As1 Cl1 In1 Li1 (R3m) by revPBE → volume 29 Å³ per atom
Al6 As2 P1 Sb3 (Cm) by SCAN → volume 26 Å³ per atom
Pt3Au (Pm-3m) by DFT (PBE) → volume 16 Å³ per atom
Al1 Cd1 In1 O4 (R3m) by MACE-MPA-0 (machine-learned potential) → volume 13 Å³ per atom
ZrC (P63/mmc) by MACE-MPA-0 (machine-learned potential) → volume 13 Å³ per atom [measured: ZrC (Fm-3m): volume 12.98 Å³/atom (298 K, diffraction)]
Si-XII by Tersoff (force field) → volume 18 Å³ per atom [measured: Si (Fd-3m): volume 20.02 Å³/atom (298 K, diffraction)]
Ge1 Ni1 Pd1 Si1 (Pmn2$_{1}$) by PET-OMat-S (machine-learned potential) → volume 14 Å³ per atom
Sr4SeS3 (Pm-3m) by DFT-LDA → volume 27 Å³ per atom
ordered In$_{0.5}$Ga$_{0.1}$Al$_{0.4}$P$_{0.4}$As$_{0.6}$ (Pm) by PET-OMAD-S (machine-learned potential) → volume 24 Å³ per atom
fcc Ag by optB88-vdW → volume 18 Å³ per atom [measured: volume 17.05 Å³/atom (293 K, diffraction)]
F4 K2 Mn1 (I4/mmm) by DFT (PBEsol) → volume 16 Å³ per atom
Cs3LaLu2S6 (C2/m) by r2SCAN meta-GGA → volume 29 Å³ per atom
Al1 O3 Y1 (R$\bar{3}$c) by r2SCAN meta-GGA → volume 10 Å³ per atom [measured: Al1 O3 Y1 (P63/mmc): volume 12.34 Å³/atom (diffraction)]
ordered Sc$_{0.5}$Al$_{0.5}$N (Pmn2$_{1}$) by MACE-MPA-0+D3(BJ) (machine-learned potential) → volume 12 Å³ per atom
Be1 Br1 Cl1 (Ima2) by r2SCAN+D3(BJ) → volume 24 Å³ per atom
Hf1 O6 Ru1 Sr2 (P4/mmm) by DFT (PBE) → volume 13 Å³ per atom
ordered Ga$_{0.8}$Al$_{0.2}$Bi (Imm2) by PET-OMat-S (machine-learned potential) → volume 34 Å³ per atom
SiGeO4 (P21) by rigid-ion Morse (force field) → volume 18 Å³ per atom
PdNi (C2/m) by EAM (force field) → volume 13 Å³ per atom
Al1 In1 O3 (Cm) by DFT (PBE) → volume 12 Å³ per atom
ordered CsBr$_{0.75}$Cl$_{0.25}$ (Im$\bar{3}$m) by DFT (PBEsol) → volume 37 Å³ per atom
PdCuSi3Ge (R3m) by r2SCAN+rVV10 → volume 16 Å³ per atom
B1 In1 P1 Sb1 (P3m1) by DFT (PBE) → volume 22 Å³ per atom
FeTaO4 (P21/c) by r2SCAN meta-GGA (remark: not the ground state) → volume 11 Å³ per atom
L11 CoPt by DFT (PBE) → volume 14 Å³ per atom [measured: CoPt (P4/mmm): volume 13.34 Å³/atom (diffraction)]
Ba2SrTi3O9 (Cmmm) by MACE-MPA-0 (machine-learned potential) → volume 13 Å³ per atom
ferroelectric LiNbO$_{3}$ by PET-OMat-S (machine-learned potential) → volume 11 Å³ per atom [measured: volume 10.55 Å³/atom (diffraction)]
ordered Ta$_{0.5}$Nb$_{0.5}$ (Pm$\bar{3}$m) by DFT (PBE) → volume 18 Å³ per atom
Ag3InBi2O6 (C2/m) by DFT (PBEsol) → volume 17 Å³ per atom
O4 Pb3 Sn1 (Pm) by PBE+D3(BJ) → volume 19 Å³ per atom
HfSn3S4Se4 (Pm) by PET-OMat-S+D3(BJ) (machine-learned potential) → volume 24 Å³ per atom
ordered LaMg$_{0.75}$Zn$_{0.25}$ (Im$\bar{3}$m) by r2SCAN meta-GGA → volume 30 Å³ per atom